Computed values

Calculations on Lu2Sc2Cu4O4Se3S (I4mm) with DFT-r2SCAN yield an electron effective mass of 1.71 m_e.
With HSEsol, we obtain for stannite Cu2CdSiTe4 (I-42m) a theoretical widest gap near the Fermi level of 1.322 eV and a theoretical gap between filled and empty levels of 1.322 eV.
With HSE06+D3(BJ), we obtain for a neutral platinum vacancy defect (site 2 of 3) in TiPt3SSe7 (Cm) (24 atoms/cell) a theoretical gap between filled and empty levels of 0.000 eV.
Calculations on the (001) surface plane of lanthanum platinum germanide (LaPtGe2) (Cmcm) (slab thickness = 11.0 Å) with HISS yield a density of states within about 0.2 eV of the Fermi level of 0.386 states/eV per atom.
With r²SCAN+D3(BJ), we obtain for a molybdenum substitutional on hafnium in Hf2PSe2 (R-3m) (1 of 14 replaced) a density of states within about 0.4 eV of the Fermi level of 0.255 states/eV per atom.
With PBEsol+D3(BJ), we obtain for a copper substitutional on magnesium in åkermanite (dicalcium magnesium disilicate) (1 of 4 replaced) (remark: doubtful) a theoretical widest gap near the Fermi level of 2.646 eV. As measured, undoped Ca2MgSi2O7 (P-421m) has an optical gap of 7.0 eV (roughly, between 10 K and room temperature, from the excitation spectra of Eu²⁺).
Calculations on a neutral Ga-on-Mg antisite (site 4 of 5) in Mg14GaSn (P4/mmm) (32-atom cell, from the pure elements) with BLYP (remark: doubtful: it includes the strain energy of another functional's geometry) yield a formation energy of -0.23 eV.
Calculations on a nitrogen substitutional on carbon in Ti2CO (I41/amd) (1 of 8 replaced) with DFT-r2SCAN yield a lattice constant a of 4.271 Å, a lattice constant c of 8.712 Å, a mean distance from the doped site to its 6 nearest neighbours of 2.126 Å and a change in volume per atom of -0.325 %.
With DFT-HSE06, we obtain for ScAuZnIn intermetallic (F-43m) (remark: doubtful) a density of states within about 0.2 eV of the Fermi level of 0.273 states/eV per atom and a mean Fermi velocity of 9.250 10⁵ m/s.
With DFT (LDA), we obtain for the (100) surface plane of CaGa4 intermetallic (I4/mmm) (slab thickness = 13.0 Å) (remark: doubtful: it includes the strain energy of another functional's geometry) a surface energy of 0.84 J/m2.
Calculations on CuCd2GaTeS3 (Cm) with DFT-PBEsol yield a hole mass (harmonic mean over directions) of 0.224 m_e and an energy of mixing from CuCd2GaTe4 and CuCd2GaS4 in the I-42m structure of 26.85 meV/atom.
Calculations on a neutral bismuth self-interstitial in Pd6AgBi intermetallic (P4/mmm) (32-atom supercell, referenced to the pure elements) with DFT-HSE06 (remark: doubtful: it includes the strain energy of another functional's geometry) yield a formation energy of 2.88 eV.
Calculations on Nb2WMo6 intermetallic (C2/m) with DFT-HSE06 (remark: doubtful: it includes the strain energy of another functional's geometry) yield a formation energy of -0.07 eV/atom.
With DFT-r2SCAN, we obtain for a neutral copper vacancy defect (next to 8 Cu and 4 Ni) in RhNiCu6 intermetallic (P4/mmm) (32 atoms/cell) a density of states within about 0.4 eV of the Fermi level of 0.797 states/eV per atom.
Calculations on a neutral Mg vacancy in Mg3In (P63/mmc) (24-atom cell) with OFR2 yield a density of states within about 0.4 eV of the Fermi level of 0.400 states/eV per atom.
With GW (G₀W₀@r²SCAN), we obtain for Cu2HgSiS4 (Pmn21) a theoretical widest gap near the Fermi level of 1.050 eV and a theoretical gap between filled and empty levels of 1.050 eV.
Calculations on V substituting for Sc in YScO2 (R-3m) (1 in 7) with r²SCAN+rVV10 yield a substitution energy of 2.11 eV.
Calculations on a thin (0001)-oriented layer of iron cobalt germanide (Fe2Co2Ge) (with a thickness of about 12 Å, orientation given in the ordered crystal's own axes) with DFT-PBEsol yield a magnetic moment of 1.51 μB/atom.
With DFT (LDA), we obtain for an atomically thin sheet of BiSb3SeTe5 (Cm) (layer count 1) a hole mass (harmonic mean over directions) of 0.591 m_e.
With DFT-r2SCAN, we obtain for the Ta2CN (110) surface (Cmc21) (slab thickness = 4.1 Å) a work function of 3.04 eV.
With HSE06+BSE, we obtain for a sheet of InTe (R-3m) (1 layer) a binding energy of the lowest direct exciton of 0.430 eV.
Calculations on a neutral sulfur vacancy defect (next to 1 As and 2 In) in a sheet of InAsS3 (20 atoms/cell) with DFT-HSE06 yield a theoretical widest gap near the Fermi level of 1.440 eV and a theoretical gap between filled and empty levels of 1.440 eV.
With DFT-PBEsol, we obtain for a scandium substitutional on zirconium in Zr2SbP (P63/mmc) (1 of 16 replaced) a substitution energy of -0.01 eV.
Calculations on neutral helium in an interstitial position in cesium palladium hydride (Cs3PdH5) (P4/mbm) (36 atoms/cell) with DFT-r2SCAN yield a largest shift of a host atom of 0.340 Å.